Computed values

Formula	Space group	Case	Method	Remark	Result	experiment
Ga3Al3As5Sb	P3m1	-	PBEsol	-	lowest optical phonon at the zone centre (negative if imaginary) 36.35 cm⁻¹	-
bcc molybdenum	-	-	r2SCAN	-	volume 15.7 Å³ per atom	volume = 15.59 Å³/atom (diffraction)
ordered Ba$_{0.5}$Sr$_{0.5}$Pt$_{5}$	No. 191	+1% biaxial strain in the (0001) plane	PET-MAD-S 1.6 (machine-learned potential)	-	volume 19.2 Å³ per atom	-
Y$_{2}$AlBN$_{4}$	No. 8	-	r2SCAN	-	hole mass (harmonic mean over directions) 1.853 m_e	-
ZrNbN$_{2}$	No. 187	+0.5% biaxial strain in the (0001) plane	r2SCAN	-	theoretical band gap 0.00 eV	-
MnFeAs2O6	Cm	+1% biaxial strain in the (001) plane	PBE	-	magnetic moment 0.84 μB per atom	-
HgSiNBi	P3m1	-	r2SCAN+rVV10	-	volume 22.8 Å³ per atom	-
antiperovskite ZnCNi$_{3}$	-	+3% biaxial strain in the (001) plane	LDA (VWN)	-	density of states within about 0.2 eV of the Fermi level 0.831 states/eV per atom	-
CoNi$_{2}$Cu	No. 160	+2.4% uniaxial strain along [11-20]	PBEsol	-	density of states within about 0.2 eV of the Fermi level 1.112 states/eV per atom; mean Fermi velocity 2.786 10⁵ m/s; spin polarisation near the Fermi level -67.20 %; largest spin moment on one atom 1.652 μB	-
iron arsenic sulfide	No. 14	-4.5% biaxial strain in the (100) plane	LDA	doubtful	electron effective mass 2.11 electron masses	-
Ta$_{3}$Mo$_{3}$N$_{4}$	No. 99	+6.75% shear strain between [001] and [110]	PBEsol	-	theoretical band gap 0.00 eV	-
ordered GaSe$_{0.25}$S$_{0.75}$	No. 156	-1.6% biaxial strain in the (0001) plane	PBE+D3	-	hole mass (harmonic mean over directions) 0.382 m_e	-
CdPbSTe	No. 160	-	PET-OMat-S (machine-learned potential)	-	formation energy -0.43 eV per atom	-
TaNb$_{4}$CN$_{4}$	No. 156	-	PW91	-	density of states within about 0.2 eV of the Fermi level 0.301 states/eV per atom	-
CuFeOTe	No. 129	-1.2% biaxial strain in the (001) plane	rev-vdW-DF2	-	lattice constant a 3.832 Å; lattice constant c 9.577 Å; density 6.209 g/cm³; mean distance to the nearest neighbour 2.278 Å; shortest distance from Cu to its first shell of neighbours 2.621 Å; longest distance from Cu to its first shell of neighbours 2.710 Å	-
Hf3AlC2	P63/mmc	on the lattice of Ti3AlC2	r2SCAN	-	mean distance to the nearest neighbour 2.254 Å; mean distance from the Hf site to its first shell of neighbours 2.178 Å	-